Simulation summary

CrZrTaC₃ (space group #44), (010)-oriented surface, 8.9-Å-thick slab by GGA-PBEsol → density of states within about 0.2 eV of the Fermi level 0.557 states/eV per atom, spin polarisation near the Fermi level 46.22 %, largest spin moment on one atom 1.639 μB
Pd₂Se₃ (space group #60), (010)-oriented surface, 13.0-Å-thick slab by HSE → density of states within about 0.2 eV of the Fermi level 0.413 states/eV per atom
alpha-yttrium dicarbide, (001)-oriented surface, 12.3-Å-thick slab by MS0 → density of states within about 0.2 eV of the Fermi level 0.278 states/eV per atom
ScZrN₂ (space group #123), (110)-oriented surface, 6.8-Å-thick slab by GGA-PBEsol → density of states within about 0.2 eV of the Fermi level 0.209 states/eV per atom
Ir₄Rh (space group #87), (110)-oriented surface, 12.8-Å-thick slab by r²SCAN → density of states within about 0.2 eV of the Fermi level 1.147 states/eV per atom
Mo₂CoB₂ (space group #71) by LDA → density of states within about 0.2 eV of the Fermi level 0.536 states/eV per atom
Mg₄PdAl (space group #97), (100)-oriented surface, 16.8-Å-thick slab by LDA → density of states within about 0.2 eV of the Fermi level 0.450 states/eV per atom
Ti₆Al₂C (space group #225) by PBEsol+SOC → density of states within about 0.2 eV of the Fermi level 1.235 states/eV per atom, largest spin moment on one atom 0.223 μB, largest orbital moment on one atom, in size 0.004 μB
CoCuSn₄ (space group #123), (101)-oriented surface, 3.6-Å-thick slab by PBEsol+SOC → density of states within about 0.2 eV of the Fermi level 0.878 states/eV per atom, largest spin moment on one atom 0.898 μB, largest orbital moment on one atom, in size 0.116 μB
MgYPt₂ (space group #123), (110)-oriented surface, 4.9-Å-thick slab by HSE → density of states within about 0.2 eV of the Fermi level 0.355 states/eV per atom
ordered Ba₀.₇₅Ca₀.₂₅ (space group #187), (112̄0)-oriented surface, 4.2-Å-thick slab by GGA-PBEsol (remark: doubtful: a label or description may not fit the structure that was computed) → density of states within about 0.2 eV of the Fermi level 1.940 states/eV per atom
molybdenum hemicarbide (Mo₂C) (space group #162) by r2SCAN+SOC → density of states within about 0.2 eV of the Fermi level 0.622 states/eV per atom
TiMo11 (space group Cmmm), (010) surface, 19.9 Å film by HSE → density of states within about 0.2 eV of the Fermi level 0.486 states/eV per atom
B2 VRu (space group #221), (110)-oriented surface, 12.6-Å-thick slab by SOGGA → density of states within about 0.2 eV of the Fermi level 1.333 states/eV per atom
Y2CoAl4Ge2, (001) film, about 10 Å thick (on the ordered crystal's own axes), with Sc for the outermost Y by LDA+SOC → density of states within about 0.2 eV of the Fermi level 0.601 states/eV per atom
YRh₂B₂C (space group #139), (100)-oriented surface, 7.5-Å-thick slab by r²SCAN → density of states within about 0.2 eV of the Fermi level 0.301 states/eV per atom
Mg₄Ag₅Bi (space group #123), (110)-oriented surface, 7.1-Å-thick slab by HSE → density of states within about 0.2 eV of the Fermi level 0.312 states/eV per atom
Mg4IrRh3 (space group R-3m), (10-10) surface, 5.0 Å film by optB88-vdW → density of states within about 0.2 eV of the Fermi level 1.003 states/eV per atom
Mg₃Ni₂In₂ (space group #166) by GGA-PBEsol → density of states within about 0.2 eV of the Fermi level 0.329 states/eV per atom, shear modulus (Hill average) 31.70 GPa, Young's modulus (Hill average) 83.52 GPa, elastic constant C11 142.2 GPa, elastic constant C12 93.37 GPa, elastic constant C13 31.66 GPa
Cu3Au-type MgPt₃ by SCAN+rVV10 → density of states within about 0.2 eV of the Fermi level 0.717 states/eV per atom, mean Fermi velocity 5.240 10⁵ m/s
MnNi₃ (space group #194) by HSE → density of states within about 0.2 eV of the Fermi level 0.390 states/eV per atom, spin polarisation near the Fermi level -47.68 %, largest spin moment on one atom 3.958 μB [experiment: MnNi3 (alloy, Pm-3m): ordered moment 3.2 μB (for Mn, Neutron diffraction)]
TaNb4Mo5 (space group P4/mmm), (110) surface, 6.8 Å film by HSE → density of states within about 0.2 eV of the Fermi level 0.938 states/eV per atom
BaRh₂Zn (space group #166), (112̄0)-oriented surface, 11.1-Å-thick slab by HSE → density of states within about 0.2 eV of the Fermi level 0.334 states/eV per atom
Sc₆Ga₂N (space group #225), (111)-oriented surface, 20.1-Å-thick slab by HSEsol → density of states within about 0.2 eV of the Fermi level 0.685 states/eV per atom